Simulation summary

Ruddlesden-Popper strontium orthotitanate
functional: PBEsol
remark: without LO-TO splitting
top optical phonon: 558 cm-1
lab value: highest zone-centre phonon 578 cm⁻¹ (powder, Raman)

AgInI₄ (space group P3̄m1, trigonal)
functional: PBE+D3(BJ)
volume: 33.3 Å³/atom

In₄P₃As (space group Pm, monoclinic)
functional: HSE06@PBE
computed band gap: 1.04 eV

lithium metaaluminate (space group R3m, rhombohedral), pressure: 4.5 GPa
functional: PBE
lattice constant a: 2.814 Å
lattice constant c: 15.31 Å
density: 3.127 g/cm³
mean distance to the nearest neighbour: 1.874 Å
mean distance from the Li site to its 4 nearest neighbours: 1.980 Å
lab value: LiAlO2 (phase not stated) at ambient pressure: density 2.554 g/cm³

InAlAsSb (space group P3m1, trigonal)
functional: PET-OMat-S+D3(BJ) (machine-learned potential)
remark: without LO-TO splitting
top optical phonon: 299 cm-1

GeSi₃O₈ (space group C2, monoclinic), (001) in-plane biaxial strain of +1%
functional: GLLB-SC
mean electron mass: 0.73 m_e

Ni₄In₃Al₃ (space group P2/m, monoclinic), uniaxial [100] strain of +2.4%
functional: PW91
computed band gap: 0.00 eV

Mg₂TiGeO₆ (space group R3, rhombohedral), under biaxial strain of -2.4% in the (101̄0) plane, other dimensions fixed
functional: PBE
mean distance to the nearest neighbour: 1.890 Å
shortest distance from Mg to its first shell of neighbours: 2.002 Å
longest distance from Mg to its first shell of neighbours: 2.165 Å

Hf₄Pt₃NiGe₄ (space group R3m, rhombohedral)
functional: r2SCAN
density: 12.33 g/cm³
mean distance to the nearest neighbour: 2.588 Å
lattice constant a: 4.282 Å
lattice constant c: 41.95 Å
mean distance from the Hf site to its first shell of neighbours: 2.715 Å

Cs₂PbSnCl₆ (space group P4/m, tetragonal), uniaxial [110] strain of -3%
functional: PBEsol
hole mass (harmonic mean over directions): 0.177 m_e
energy relative to the unstrained cell: 4.100 meV/atom
uniaxial stress, positive in tension: -1.138 GPa

Al3As2Sb (space group P3m1), -0.5% biaxial strain in the (0001) plane
functional: WC
mean electron mass: 0.19 m_e

CsSrI3 (space group Pm-3m)
functional: PBE
bulk modulus: 13 GPa

CuH₄VO₄ (space group P1̄, triclinic)
functional: rVV10
remark: doubtful: the gap is so narrow that the bands may be inverted
hole mass (harmonic mean over directions): 2.083 m_e

WCrO₆ (space group P4cc, tetragonal)
functional: PET-MAD-S 1.6 (machine-learned potential)
highest zone-centre vibration of the computed cell: 1051 cm⁻¹

NiNbMo2 (space group Fm-3m), on the lattice of TiNbMo2
functional: MACE-MPA-0 (machine-learned potential)
bulk modulus: 102 GPa

lead monoxide, 2D form, +1% uniaxial strain along the shortest lattice vector
functional: PBEsol
electron affinity: 2.05 eV